elemental iron (Fe) in No. 225; DFT-PBE (remark: doubtful); atomic volume 10 Å^3/atom; vs experiment: Fe (Im-3m): volume = 11.78 Å³/atom (298 K, diffraction)
intermetallic W7Nb in No. 115; rVV10; atomic volume 17 Å^3/atom
B20 cobalt monosilicide; DFT-PBE; atomic volume 11 Å^3/atom
cadmium zinc sulfide (CdZnS2) in No. 160; MACE-MPA-0 (machine-learned potential); atomic volume 23 Å^3/atom
hafnium tungsten carbide (HfWC2) in No. 166, +1% axial strain in the [1-100] direction; MACE-MPA-0 (machine-learned potential); atomic volume 11 Å^3/atom
spinel cadmium thiochromite, FM state; DFT-PBE; atomic volume 20 Å^3/atom; vs experiment: CdCr2S4 (Fd-3m): volume = 19.05 Å³/atom (diffraction)
BP in P63/mmc; rev-vdW-DF2; atomic volume 16 Å^3/atom; vs experiment: BP (F-43m): volume = 11.68 Å³/atom (diffraction)
Al2PAs in P3m1, -4.5% biaxial strain in the (11-20) plane; PBE+D3; atomic volume 21 Å^3/atom
intermetallic HfNbNi2 in No. 123, external pressure of 9 GPa; PET-OMat-S (machine-learned potential); atomic volume 15 Å^3/atom
tetragonal diiron arsenide, +0.75% biaxial strain parallel to (001); PET-OMat-S (machine-learned potential); atomic volume 13 Å^3/atom; vs experiment: unstrained Fe2As (P4/nmm): volume = 13.10 Å³/atom (diffraction)
monoclinic Cr3Se4 in C2/m, -0.8% uniaxial strain along [010]; PET-OMat-S (machine-learned potential); atomic volume 20 Å^3/atom
zirconium molybdenum nitride (ZrMoN2) in No. 164; DFT (LDA); atomic volume 11 Å^3/atom
fcc metallic silver; PBE+rVV10L; atomic volume 17 Å^3/atom; vs experiment: volume = 17.06 Å³/atom (diffraction)
Co3PdSi4 in R3, +1% uniaxial strain along [0001]; DFT-PBE; atomic volume 12 Å^3/atom
hcp lutecium, -1.5% axial strain in the [0001] direction; PET-OMAD-S (machine-learned potential); atomic volume 27 Å^3/atom; vs experiment: unstrained Lu (P63/mmc): volume = 29.50 Å³/atom (diffraction)
intermetallic BaCdSn2 in No. 38; DFT-PBEsol; atomic volume 33 Å^3/atom